Simulation summary

Within r²SCAN, RbTiBr3 (P63/mmc) (-1.6% biaxial strain in the (11-20) plane) (remark: doubtful: the k-mesh, or the interpolation on it, may be too coarse) is found to have a net magnetic moment of 0.28 μB/atom.

Within TASK, pseudobrookite MgTi2O5 (+1.6% biaxial strain in (010), no Poisson relaxation) is found to have a calculated smallest direct gap of 3.683 eV. Experimentally, unstrained MgTi2O5 (pseudobrookite, Cmcm) has a band gap of 3.4 eV.

Within DSH, monoclinic BeP2 (#14) (+0.5% (010) biaxial strain) is found to have a calculated band gap of 1.83 eV.

cinnabar (HgS) (#154) (+1.5% (11-20) biaxial strain) was studied in rev-vdW-DF2, where its volume equals 25.1 Å³/atom. When unstrained HgS (P3221) is measured, the volume is 23.55 Å³/atom (diffraction).

orthorhombic Ti3Nb3Ge4 (#38) was studied in r²SCAN, where its lattice constant a equals 3.509 Å, its lattice constant b equals 9.611 Å, its lattice constant c equals 9.668 Å, its density equals 7.261 g/cm³, its mean distance to the nearest neighbour equals 2.580 Å and its shortest distance from Nb to its first shell of neighbours equals 2.630 Å.

Within GGA-PBEsol, tetragonal MnRh5Au2 (#139) (remark: not the ground state) is found to have a volume of 14.2 Å³/atom.

Within optB88-vdW, In4N2AsSb (P-4m2) (+1% uniaxial strain along [100]) is found to have a calculated band gap of 0.00 eV.

triclinic ordered Mg1.5Zn0.5PbS2Se (#1) was studied in r2SCAN-L, where its calculated band gap equals 2.07 eV.

monoclinic Co4PdPt (#8) (with the lattice vectors of Co4PdNi) was studied in GGA-PBEsol, where its mean distance to the nearest neighbour equals 2.437 Å and its mean distance from the Pt site to its 12 nearest neighbours equals 2.535 Å.

Within HSE, orthorhombic Ba4Au2BiP (#47) (sheared by +1.12% between the [001] and [010] axes) is found to have a mean distance to the nearest neighbour of 3.465 Å, a shortest distance from Au to its first shell of neighbours of 3.432 Å and a longest distance from Au to its first shell of neighbours of 4.075 Å.

tetragonal ScV2In4 (#139) (8 GPa) was studied in PET-OMAD-S (machine-learned potential), where its volume equals 17.9 Å³/atom.

Within r2SCAN+rVV10, C7H3ClN2O2 (P-1) (+1.5% biaxial strain in the (001) plane) is found to have a volume of 12.2 Å³/atom. When unstrained C7H3ClN2O2 (P-1) is measured, the volume is 12.91 Å³/atom (294 K, diffraction).

cubic MgScIr4 (#216) (with the lattice vectors of MgYIr4) was studied in HSE12s, where its calculated band gap equals 0.00 eV.

Within HSE, tetragonal NaAlSiS4 (#82) (remark: doubtful) is found to have a mean electron effective mass of 0.86 m_e.

tetragonal Ru4PdGa5 (#123) was studied in r²SCAN, where its density equals 10.45 g/cm³, its mean distance to the nearest neighbour equals 2.583 Å, its lattice constant a equals 3.021 Å, its lattice constant c equals 14.97 Å and its mean distance from the Pd site to its 14 nearest neighbours equals 2.823 Å.

Within MACE-MPA-0+D3(BJ) (machine-learned potential), AgHgS (Ima2) is found to have a formation energy of -0.01 eV/atom.